Simulation summary

| crystal | symmetry | experiment | method | remark | ΔEf [eV atom⁻¹] |
|---|---|---|---|---|---|
| Hg₅S₂Se₂Te | Imm2, orthorhombic | - | DFT-PBE | doubtful: it includes the strain energy of another functional's geometry | -0.2 |
| BaYCr₃O₇ | Cmm2, orthorhombic | - | PBE+U | - | -2.5 |
| YSc₂N₃ | P-3m1, trigonal | - | DFT-PBE | - | -1.8 |
| PbCdSe₂ | Pmn2₁, orthorhombic | - | PET-MAD-S 1.6 (machine-learned potential) | - | -0.6 |
| Pb2HfTiO6 | Pmm2 | - | DFT-r2SCAN | doubtful: it includes the strain energy of another functional's geometry | -2.7 |
| gamma titanium aluminide | - | formation enthalpy = -72.7 kJ/mol | DFT-PBE | - | -0.4 |
| SnPbSi₁₄ | P-42m, tetragonal | - | DFT-PBE | - | 0.1 |
| ScInSi₂O₇ | C2, monoclinic | - | DFT-PBE | doubtful: it includes the strain energy of another functional's geometry | -2.7 |
| TaNb₃W₄Mo₄ | Cm, monoclinic | - | DFT-PBE | - | -0.1 |
| Ge2ZrTiO6 | Fm-3m | - | DFT-PBE | doubtful: it includes the strain energy of another functional's geometry | -2.0 |
| Li₆CdCl₈ | Fm-3m, cubic | - | rSCAN | doubtful: it includes the strain energy of another functional's geometry | -1.9 |
| Ti₃NbSi₈ | C222, orthorhombic | - | optB86b-vdW | - | -0.6 |
| BiSbTe | P3m1 | - | vdW-DF-cx | - | -0.1 |
| barium aluminum tantalate | Fm-3m, cubic | - | RPBE | - | -2.8 |
| Zr2GeSiO8 | C2 | - | DFT-PBE | doubtful: it includes the strain energy of another functional's geometry | -2.7 |
| Cd2MgS2Se | Imm2 | - | PET-MAD-S 1.6 (machine-learned potential) | - | -1.1 |
| Zn₂SnSiO₆ | R3, rhombohedral | - | r²SCAN+D3(BJ) | - | -2.1 |
| LiVSSe | Cm | - | RPBE | doubtful: it includes the strain energy of another functional's geometry | -0.9 |
| beta-tin(IV) nitride | - | - | PW91 | doubtful: it includes the strain energy of another functional's geometry | 0.3 |
| YNiGa₃ | Pnma, orthorhombic | - | DFT-PBE | - | -0.6 |
| Hf₃NbO₈ | I-42m, tetragonal | - | DFT-PBEsol | doubtful: it includes the strain energy of another functional's geometry | -3.3 |
| Zn₂HfSnO₆ | P2₁/c, monoclinic | - | DFT-PBEsol | - | -2.1 |
| iron tetraboride | Pnnm, orthorhombic | - | MACE-MPA-0 (machine-learned potential) | - | -0.2 |
| SrMn₉P₅ | P6₃/mmc, hexagonal | - | DFT-PBE | - | -0.5 |